At the r2SCAN level, Mn4TiSnO8 in I-4m2 shows a net magnetic moment μ of 0.00 μ_B/atom.

In experiments on CsAu (Pm-3m), the volume is 38.60 Å³/atom (293 K, diffraction). At the PBE level, CsAu in Pm-3m shows a volume of 41.8 Å³/atom.